Simulation summary

* Ti3Mo3C2N4 (P-3m1): DFT (PBEsol) volume 9.9 Å³/atom
* SnSiSe4 (C2, no. 5), -0.5% biaxial strain in the (001) plane: DFT (PBEsol) volume 30.4 Å³/atom
* Si2GeN4 (P1, no. 1), -0.5% uniaxial strain along [010]: GFN1-xTB (tight binding) volume 11.9 Å³/atom
* Mg4SnGeSi2O12 (P1, no. 1), -1% biaxial strain in the (100) plane: DFT (PBEsol) volume 11.8 Å³/atom
* InAlSb2 (P-4m2, no. 115), at 2 GPa: r2SCAN meta-GGA volume 31.0 Å³/atom
* HfGa2 (P6/mmm, no. 191): MACE-MPA-0 (machine-learned potential) volume 17.1 Å³/atom; vs observed: HfGa2 (I41/amd): volume 17.36 Å³/atom (diffraction)
* CrTiNbN3 (P-3m1, no. 164), +1.2% uniaxial strain along [0001]: DFT (PBEsol) volume 9.5 Å³/atom
* ZrTa3Si2 (Pmc21, no. 26), -1.5% biaxial strain in the (001) plane: DFT (PBE) volume 16.6 Å³/atom
* Pb2MgSSe2 (Immm, no. 71), +2% biaxial strain in the (010) plane: MACE-MPA-0 (machine-learned potential) volume 27.3 Å³/atom
* Sb2Te3 (R-3m, no. 166): PBE+D3(BJ) volume 31.3 Å³/atom; vs observed: volume 31.24 Å³/atom (diffraction)
* Hg2SSe (P3m1, no. 156), -3.6% biaxial strain in the (0001) plane: Stillinger-Weber (force field) volume 25.5 Å³/atom
* Pb2FeNbO6 (P4/mmm, no. 123), +1% biaxial strain in the (100) plane: SevenNet-0 (machine-learned potential) volume 13.5 Å³/atom
* LiZnC12 (P6/mmm, no. 191), +0.8% biaxial strain in the (11-20) plane: DFT (PBE) volume 13.7 Å³/atom
* TiVO4 (Pc, no. 7): DFT (PBEsol) volume 10.1 Å³/atom
* CuBiF4 (Cmmm, no. 65), at 12 GPa: DFT (PBEsol) volume 13.4 Å³/atom
* YBiSbO4Br (I4/mmm, no. 139), +1.5% biaxial strain in the (001) plane: PET-OMat-S (machine-learned potential) volume 17.6 Å³/atom